First-principles data

Nb<sub>4</sub>TiN<sub>5</sub> (space group I4/mmm) | PET-MAD-S 1.6 (machine-learned potential) | ΔH<sub>f</sub> -1.35 eV/atom
low cristobalite (SiO<sub>2</sub>), (001) face, film 5.3 angstroms in thickness | DFT-PBEsol | surface energy σ 2.04 J m⁻²; vs measured: SiO2 (phase not stated): mean surface energy 0.287 J/m²
Fe<sub>2</sub>Co (space group Fmmm) | WC | net spin moment 2.27 μ_B/atom
SnGe<sub>3</sub>(11-20) slab (space group P3m1), 4.2 Å thick hydrogen-passivated film | DFT-PBE | E<sub>vac</sub> − E<sub>VBM</sub> 5.33 eV
PtS<sub>2</sub> (space group P-3m1), atomically thin sheet, 4-layer | hybrid DFT (HSE06) | E<sub>vac</sub> − E<sub>VBM</sub> 5.71 eV
zinc blende ZnS | DFT (LDA) | atomic volume 18.6 Å³ per atom; vs measured: volume 19.84 Å³/atom (diffraction)
Mo<sub>2</sub>CSi (space group P-6m2) | SCAN | mean density of states in a window of roughly ±0.4 eV centred on E<sub>F</sub> 0.440 states/eV per atom
vacancy-ordered double perovskite Rb<sub>2</sub>TiCl<sub>6</sub>(111) slab, film 17.7 angstroms in thickness | WC | surface energy σ 0.08 J m⁻²